Simulation summary

Q: What does GW (G0W0@PBEsol) give for HgAlGaSe2 in C2/m?
A: The calculated band gap is 1.87 eV.

Task: estimate the vdW-DF2 result for Y2Sc2InN5 in R3m.
Answer: calculated band gap 0.80 eV

Q: What does DFT-HSE06 give for Pb3SnS4 in C2/m (+1.5% biaxial strain in the (001) plane, other dimensions held)?
A: The calculated band gap is 0.65 eV.

Q: What does BLYP give for ordered Zn0.5Cd0.5SiAs2 in I-4 (remark: doubtful: the gap is so narrow that the bands may be crossed or inverted)?
A: The calculated band gap is 0.13 eV.

Experimentally, Ba3V2O8 (R-3m) at ambient pressure has an optical gap of 3.57 eV (powder, diffuse reflectance edge).
Q: What does DFT (LDA) give for Ba3V2O8 in R-3m (at 8 GPa)?
A: The calculated band gap is 3.86 eV.

Task: estimate the DFT-HSE06 result for FeIr2Rh2 in Cm (remark: not the ground state).
Answer: calculated band gap 0.00 eV

Q: What does AM05 give for LaAuZnP2 in P3m1 (remark: doubtful: the gap is so narrow that the bands may be crossed or inverted)?
A: The calculated band gap is 0.03 eV.

Q: What does DFT-HSE06 give for ordered HfSn0.5Ge0.5O4 in C222?
A: The calculated band gap is 4.80 eV.

Q: What does HSE06+D3(BJ) give for TiZrS3Se in Cm?
A: The calculated band gap is 0.70 eV.

Q: What does DFT (LDA) give for CaGa2Si2 in P63/mmc?
A: The calculated band gap is 0.00 eV.

Task: estimate the GW (G0W0@r2SCAN) result for LiVPtZn in F-43m.
Answer: calculated band gap 0.58 eV

Q: What does DFT-PBEsol give for FrCs4HBr4 in I4/m?
A: The calculated band gap is 2.88 eV.

Task: estimate the DFT-HSE06 result for Sn5SiP6 in Cm.
Answer: calculated band gap 0.47 eV

Q: What does DFT-HSE06 give for Sr2ZnO2Br2 in C2/m?
A: The calculated band gap is 5.11 eV.

Q: What does DFT-HSE06 give for BaSr2Zn3O6 in C2 (at p = 6 GPa)?
A: The calculated band gap is 4.09 eV.

Q: What does r2SCANh give for Sr3SSe2 in P-3m1?
A: The calculated band gap is 3.24 eV.

Q: What does GW (G0W0@r2SCAN) give for ordered Al2Se1.5S1.5 in Cm (uniaxial strain ε = -1% along [001])?
A: The calculated band gap is 2.64 eV.

Q: What does PBEsol+DMFT give for MnFeNi in Imm2?
A: The calculated band gap is 0.00 eV.

Task: estimate the DFT-PBEsol result for WVCSi in Pmm2.
Answer: calculated band gap 0.00 eV

Q: What does DFT-HSE06 give for MoFe3Si2 in P4/mmm (uniaxial strain ε = -0.8% along [001])?
A: The calculated band gap is 0.00 eV.

Task: estimate the DFT-HSE06 result for SnPtSe4 in Imma.
Answer: calculated band gap 1.04 eV

Task: estimate the DFT-HSE06 result for HfZr3Cu2 in P4mm (on the lattice of HfZr3Au2).
Answer: calculated band gap 0.00 eV

Task: estimate the DFT-PBEsol result for ZrRh2Au in P4/mmm (in the ZrRh2Cu lattice).
Answer: calculated band gap 0.00 eV

Q: What does DFT-PBEsol give for MgCd2STe2 in C2?
A: The calculated band gap is 0.36 eV.

Experimentally, InSe (R3m) has a band gap of 1.32 eV (rhombohedral, indirect).
Task: estimate the TASK result for gamma-InSe in R3m.
Answer: calculated band gap 1.61 eV

Q: What does DFT (LDA) give for BaCaTiSnO6 in F-43m?
A: The calculated band gap is 3.21 eV.

Q: What does HSEsol give for Ga7NP3As3 in R3m?
A: The calculated band gap is 0.00 eV.

Q: What does DFT-r2SCAN give for NbVPt8 in Cmmm?
A: The calculated band gap is 0.00 eV.

Q: What does DFT-HSE06 give for ordered In0.75Ga0.25Sb0.25As0.75 in Amm2 (ε_biax = +2.4% in the (100) plane)?
A: The calculated band gap is 0.00 eV.

Task: estimate the SCAN+rVV10 result for ordered In0.4Ga0.4Al0.2As in I-4m2.
Answer: calculated band gap 0.60 eV

Task: estimate the DFT-r2SCAN result for VSe2 in P42/mnm (remark: doubtful: it relaxed to a cell whose proportions differ from the given one's by over 8%).
Answer: calculated band gap 0.00 eV

Q: What does DFT-HSE06 give for LaTiBN in P4/nmm (in the LaRuBN lattice)?
A: The calculated band gap is 0.00 eV.